Calculated properties

When SiTeTh in I4/mmm is calculated with r2SCAN+rVV10 (remark: metallic, and in good metals electrons carry most of the heat), the bulk over shear modulus is 1.69, the longitudinal sound speed is 4.23 km/s, the transverse sound speed is 2.43 km/s, the mean sound speed is 2.70 km/s, the Debye temperature is 270 K and the minimum lattice thermal conductivity is 0.57 W/(m K).

When molybdenum pentoxide in Pmmn is calculated with r2SCAN+U+rVV10, the elastic constant (C44) is 50.8 GPa, the elastic constant (C55) is 45.4 GPa and the elastic constant (C66) is 23.6 GPa.

We ran r2SCAN+rVV10 on Br$_{4}$Ge$_{2}$Hg in Cm and found that its band centre from the valence band top (filled shells, Br 4p) is -2.70 eV.

We ran r2SCAN+rVV10 on LaZrSb2 in R-3m and found that its resistivity times mean free path along worst axis is 20.2 ×10⁻¹⁶ Ω m².

We ran r2SCAN meta-GGA on CGa$_{2}$Zr$_{6}$ in P2$_{1}$/c and found that its mean Bader charge (Zr) is 1.05 e, its mean Bader charge (Ga) is -2.03 e and its mean Bader charge (C) is -2.24 e.

When YCBr in C2/m is calculated with HSE06 hybrid DFT, the calculated band gap is 0.0 eV. In experiments on YCBr (C2/m), the band gap is 0 eV (a metal, no gap).

We ran r2SCAN meta-GGA on the 119Sn Mössbauer parameters of SnZn$_{3}$ in P$\bar{1}$ and found that its isomer shift against CaSnO3 or SnO2 (Sn) is 2.34 mm/s, its quadrupole splitting (Sn) is -0.40 mm/s, its field gradient Vzz (Sn) is 4.86 ×10²¹ V/m² and its field gradient's asymmetry (Sn) is 0.14.

We ran r2SCAN+rVV10 on NdS$_{4}$TbTl$_{2}$ in P2/m and found that its electron density of states mass is 1.5 m_e, its effective density of conduction states at 300 K is 4.4e+19 per cm³, its distance to the next conduction band is 0.07 eV, its hole mass is 0.36 m_e, its hole density of states mass is 0.38 m_e and its effective density of valence states at 300 K is 5.9e+18 per cm³.

When Au$_{3}$Ba$_{2}$Bi$_{4}$In in P$\bar{4}$m2 is calculated with r2SCAN+rVV10, the bulk modulus is 56 GPa.

When DyCoO3 in Pnma is calculated with r2SCAN+U, the volume is 10 Å³/atom. When it is measured, the volume is 10.35 Å³/atom (diffraction).

We ran r2SCAN meta-GGA on SrY$_{3}$Zn$_{4}$ in P4/mmm and found that its mean interband ε2 from 800 to 2500 nm is 22.

When BaRuPoO6 in P312 is calculated with HSE06 hybrid DFT, the calculated least direct gap is 1.60 eV.

We ran r2SCAN meta-GGA on Ba$_{2}$Ge in Pnma and found that its field gradient Vzz (Ge) is 0.79 ×10²¹ V/m², its field gradient's asymmetry (Ge) is 0.15, its quadrupole coupling size (Ge) is 3.74 MHz and its highest NQR line (Ge) is 0.623 MHz.

When Mg$_{6}$SiSn$_{2}$ in Immm is calculated with r2SCAN shifted to the HSE06 gap, the calculated onset above band gap is 1.45 eV, the onset of direct absorption at 10 per μm is 2.22 eV, the direct absorption at 589 nm is 3.4 per μm and the efficiency of an ideal solar cell 0.5 μm thick by direct absorption is 2.3 %.

When Ir$_{5}$Mo$_{2}$Pd in Amm2 is calculated with r2SCAN meta-GGA, the colour CIELAB (L*) is 83, the colour CIELAB (a*) is 1, the colour CIELAB (b*) is -1 and the colour CIELAB (C*) is 1.

When AlAsSeSi in P3m1 is calculated with r2SCAN+rVV10 shifted to the HSE06 gap, the refractive index at 589 nm (across c) is 3.18 and the refractive index at 589 nm (along c) is 2.90.